DFT results

## Ga₂In₂P₃As (space group No. 160), -3% uniaxial strain along [0001]
DFT-r2SCAN results
unit cell dimension a: 4.074 Å
c-axis lattice parameter: 38.73 Å
ρ_calc: 4.804 g/cm^3
average nearest-neighbor distance ⟨dNN⟩: 2.415 Å
shortest In–X distance (X in the first shell): 2.502 Å
distance from indium to the furthest atom in its first coordination sphere: 2.578 Å

## TaReS2Se2 (space group P-6m2)
PET-OMat-S (machine-learned potential) results
remark: doubtful: it includes the strain energy of another functional's geometry
E_f: -0.58 eV atom⁻¹

## Al₄GaPAs₄ (space group No. 160), +1% biaxial strain in the (0001) plane
DFT-r2SCAN results
remark: without LO-TO splitting
ω_max(Γ): 438 cm-1

## cubic BaTiO3 (space group Pm-3m), +3% biaxial strain in the (001) plane, other dimensions held
DFT-PBEsol results
remark: doubtful
directionally averaged hole effective mass (harmonic mean): 1.191 mₑ

## InAu (space group No. 123)
DFT-PBEsol results
V/N: 20.0 Å^3/atom

## Pt₃Co₃Fe₂ (space group No. 115)
PET-OMat-S (machine-learned potential) results
min. optical phonon freq. at Γ (imag. as negative): 94.35 cm-1

## Al₂GaInO₆ (space group No. 146), +1.5% biaxial strain in the (0001) plane
DFT-PBEsol results
conduction-band effective mass: 0.28 mₑ

## SnGeGaSb₃Te₈ (space group No. 6)
DFT-r2SCAN results
V/N: 31.1 Å^3/atom

## TiSiGe (space group No. 62), on the lattice of TiNiGe
DFT-PBEsol results
computed energy band gap: 0.00 eV

## InGaAl2NAs3 (space group Amm2)
PW91 results
density of electronic states g(E) within roughly 0.2 eV on either side of the Fermi level: 0.173 states/eV per atom

## TiHfC₂ (space group No. 12), +2.4% biaxial strain in the (100) plane
DFT-r2SCAN results
V/N: 11.8 Å^3/atom

## NiCoMo₂Si₂ (space group No. 166), +2% biaxial strain in the (0001) plane
DFT-PBEsol results
out-of-plane strain ε⊥ for the (0001) orientation: -2.070 %

## KYS2 (space group R-3m)
PET-MAD-S 1.6+D3(BJ) (machine-learned potential) results
shear modulus (VRH average): 32.74 GPa
Hill Young's modulus EH: 80.11 GPa
single-crystal elastic constant C11: 101.0 GPa
single-crystal elastic constant C12: 23.82 GPa
single-crystal elastic constant C13: 26.85 GPa
single-crystal elastic constant C33: 79.52 GPa

## manganese sulfide (space group No. 36), -1.5% uniaxial strain along [100]
DFT-PBE results
magnetic moment per atom: 0.00 μB/atom

## barium aluminum niobate (space group No. 225)
MACE-MPA-0 (machine-learned potential) results
min. optical phonon freq. at Γ (imag. as negative): 130.3 cm-1

## AlGa2N3 (space group P3m1)
DFT (LDA) results
ΘD (elastic): 694.9 K

## manganese selenide (space group No. 166), +2% biaxial strain in the (0001) plane
DFT-PBE results
V/N: 20.0 Å^3/atom
experiment: unstrained MnSe (P63mc): volume 24.70 Å³/atom (diffraction)

## orthorhombic BaI2 (space group Pnma)
PBE+D3(BJ) results
static dielectric constant: 11.3

## yttrium monochloride (space group No. 186)
DFT (LDA) results
relative energy E_rel (reference: R3̄m structure): 92.02 meV/atom

## KMgSb (space group P4/nmm), -2% biaxial strain in the (001) plane
HSE06@PBE results
computed lowest direct band-gap energy E_dir: 1.856 eV

## MgGeZnO₃ (space group No. 156)
DFT-HSE06 results
computed lowest direct band-gap energy E_dir: 1.615 eV

## SrBaPCl (space group No. 123)
DFT (LDA) results
density of electronic states g(E) within roughly 0.2 eV on either side of the Fermi level: 0.151 states/eV per atom
average band velocity magnitude at EF: 2.784 10⁵ m/s

## MoHf₅C₄ (space group No. 164), at 8 GPa
DFT-PBEsol results
ΔV/V0: -4.520 %

## La2RuSbO6 (space group Fm-3m), on the lattice of La2RuMnO6
DFT-PBE results
density of electronic states g(E) within roughly 0.2 eV on either side of the Fermi level: 0.233 states/eV per atom